Computed values

NiLiMg2 [P4/mmm, no. 123] by PET-OMat-S (machine-learned potential) => incompressibility 54 GPa
CdHgSTe [Pm] by HSE06 hybrid DFT => theoretical E_gap 0.61 eV
PtNiNb6 [Pm-3, no. 200] by r2SCAN meta-GGA => lowest optical-branch frequency at the BZ center (negative for an imaginary mode) 88.75 cm-1
ZnCu2SiS2Te2 [C2, no. 5], (001) in-plane biaxial strain of -0.75% by DFT (PBEsol) (remark: without LO-TO splitting) => highest-frequency Γ mode without LO–TO splitting 460 cm-1
Pd4CuIn [P3m1], on the lattice of Ag4CuIn by HSEsol => magnetic moment 0.15 μB/atom
MgCd2Te3 [Cmc21], -1.5% uniaxial strain along [001] by DSH => theoretical E_gap 2.62 eV
PbZnBa2 [Fm-3m, no. 225] by MS1 => formation energy per atom -0.47 eV/atom
BeLi2Si [F-43m, no. 216] by DFT-LDA => volume 11.1 A^3/atom
V4Ti4C3N [I4mm, no. 107] by BEEF-vdW => volume 11.6 A^3/atom
indium oxide [C2/m, no. 12], uniaxial [100] strain of +3% by HSE06 hybrid DFT (remark: without LO-TO splitting) => highest-frequency Γ mode without LO–TO splitting 655 cm-1; vs expt.: unstrained In2O3 (cubic bixbyite, Ia-3): highest zone-centre phonon = 636.2 cm⁻¹ (single crystal, 10 K, Raman spectroscopy)
Cs4Zn2SnSi [Amm2] by DFT-LDA => ω_max(Γ) of the simulation cell 346.3 cm-1
Ta4Rh3Au [I4/mmm] by DFT (PBEsol) => formation energy per atom -0.38 eV/atom
InZnZrHf [P4mm, no. 99] by DFT (PBEsol) => incompressibility 110 GPa
Sn2Mg2P3As [C2, no. 5], (001) in-plane biaxial strain of +2.25% by DFT (PBEsol) => volume 26.0 A^3/atom
TaSi2C3 [P3m1] by r2SCAN meta-GGA => lowest optical-branch frequency at the BZ center (negative for an imaginary mode) 97.90 cm-1
BiCa2Sb2 [Immm, no. 71], (100) in-plane biaxial strain of -2.4% by rev-vdW-DF2 (remark: without LO-TO splitting) => highest-frequency Γ mode without LO–TO splitting 192 cm-1
Zn3PI3 [Pm, no. 6], uniaxial [100] strain of -1.2% by r2SCAN meta-GGA (remark: without LO-TO splitting) => highest-frequency Γ mode without LO–TO splitting 381 cm-1
KFrI2 [R-3m, no. 166] by PET-MAD-S 1.6 (machine-learned potential) => formation energy per atom -1.81 eV/atom
LaIrGa3 [I4mm] by LAK => formation energy per atom -0.77 eV/atom
TaNi2Ag [P4/mmm], on the lattice of VNi2Ag by DFT (PBEsol) (remark: doubtful) => average Fermi velocity 4.206 10⁵ m/s
PtNi8La2Si [Immm, no. 71] by r2SCAN meta-GGA => volume 14.5 A^3/atom
Zn5Be2S5Te2 [R3m, no. 160] by HSE06 hybrid DFT => formation energy per atom -0.78 eV/atom
GaIn2Sc3N6 [P3m1, no. 156], +2.25% shear, axes [1-100] and [0001] by r2SCAN meta-GGA => static dielectric constant ε0 12.6
AuTa2 [Fmmm, no. 69] by r2SCAN meta-GGA => volume 17.6 A^3/atom
SnSiGe4N8 [Pm, no. 6] by PET-OMAD-S+D3(BJ) (machine-learned potential) => formation energy per atom -0.32 eV/atom
Sr2Pd [Fm-3m] by N12 (remark: without LO-TO splitting) => highest-frequency Γ mode without LO–TO splitting 131 cm-1
GaB4P4Sb [Imm2, no. 44] by r2SCAN+SOC => mean density of states in a window of roughly ±0.2 eV centred on EF 0.021 states/eV per atom
BiNa2CsBr6 [R3, no. 146], (0001) in-plane biaxial strain of -2.4% by DFT (PBEsol) => theoretical smallest valence-to-conduction band gap at the same k-point 3.560 eV
Sc2GeC [R3m, no. 160] by MACE-MPA-0 (machine-learned potential) => formation energy per atom -0.64 eV/atom
Zn2PtBaSi [I4mm, no. 107] by DFT-LDA (remark: without LO-TO splitting) => highest-frequency Γ mode without LO–TO splitting 320 cm-1
PbTe2 [I4/mcm, no. 140], +4.5% shear, axes [110] and [001] by GFN1-xTB (tight binding) => strain-induced change in total energy 10.08 meV atom⁻¹, σ_shear 2.589 GPa
orthorhombic copper germanate, (001) in-plane biaxial strain of +0.5% by PBEsol+SOC (remark: not the ground state) => magnetic moment 0.20 μB/atom